DFT results

We ran GGA-PBE on O3-NaCoO2 (space group R-3m) and found that its average volume per atom is 9.7 A^3/atom. We ran r²SCAN on orthorhombic TaPt2Si3 (space group Pmc2_1) and found that its mass density is 11.88 g/cm³, its average nearest-neighbor distance is 2.456 Å, its lattice parameter a is 3.564 Å, its b lattice parameter is 9.337 Å, its cell parameter along the c axis is 5.507 Å and its average distance from the Ta site to its 10 nearest neighbors is 2.721 Å. We ran GGA-PBE on cubic AuCo4GaS8 (space group F-43m) (at 8 GPa) and found that its average volume per atom is 15.3 A^3/atom. When cubic SrNbO3 (-0.75% biaxial strain in the (001) plane) is calculated with GGA-PBEsol, the average volume per atom is 12.9 A^3/atom. When unstrained SrNbO3 (Pnma) is measured, the volume is 13.07 Å³/atom (diffraction). When ZrNI (space group R-3m) (-1.5% biaxial strain in the (0001) plane) is calculated with PBE+D3(BJ), the CBM effective mass is 0.86 m_e. We ran r2SCAN+D3(BJ) on rhombohedral Zn2InAl3O8 (space group R-3m) (at 4 GPa) and found that its directionally averaged hole effective mass (harmonic mean) is 1.759 m_e. We ran DFT-LDA on monoclinic Zr2TiGeO8 (space group Cm) and found that its theoretical band-gap energy is 3.20 eV. When orthorhombic SrTiO3 (space group Imma) (-2.4% biaxial strain in the (001) plane) is calculated with GGA-PBE, the strain energy per atom is 15.84 meV/atom and the average in-plane normal stress (+ tensile, − compressive) is -8.682 GPa.